{"formula": "orthorhombic TiC2O6", "sg": "C222, no. 21", "xc": "PBE", "mean electron mass [electron masses]": 1.95}
{"formula": "trigonal Cd2Al2O5", "sg": "P-3m1, no. 164", "case": "at 4 GPa", "xc": "GLLB-SC", "calculated smallest direct gap [eV]": 2.631}
{"formula": "α-WP2", "case": "-2.4% uniaxial strain along [001]", "xc": "r²SCAN", "density of states within about 0.2 eV of the Fermi level [states/eV per atom]": 0.311, "energy relative to the unstrained cell [meV/atom]": 8.336, "uniaxial stress, positive in tension [GPa]": -7.107}
{"formula": "WSSe", "case": "sheet, +0.8% biaxial strain in its plane", "xc": "PBEsol", "remark": "doubtful", "ionization potential [eV]": 5.82}
{"formula": "hexagonal NbWTe4", "sg": "P-6m2, no. 187", "case": "+3.6% uniaxial strain along [1-100]", "xc": "LDA", "density of states within about 0.2 eV of the Fermi level [states/eV per atom]": 0.550}
{"formula": "MgAl2O4", "sg": "Imma", "case": "-1.2% biaxial strain in the (010) plane", "xc": "PBE", "remark": "without LO-TO splitting", "top optical phonon [cm⁻¹]": 749, "measured": "unstrained MgAl2O4 (cubic spinel, Fd-3m): highest zone-centre phonon = 768 cm⁻¹ (single crystal, confocal Raman)"}
{"formula": "cubic Ba2ZrTiO6", "sg": "Fm-3m, no. 225", "case": "at 5 GPa", "xc": "LDA", "calculated smallest direct gap [eV]": 2.300}
{"formula": "SrTiO3", "sg": "Amm2", "case": "+3% uniaxial strain along [001]", "xc": "GW (G0W0@LDA)", "calculated band gap [eV]": 4.01, "measured": "unstrained SrTiO3 (Pm-3m): band gap = 3.2 eV (298 K)"}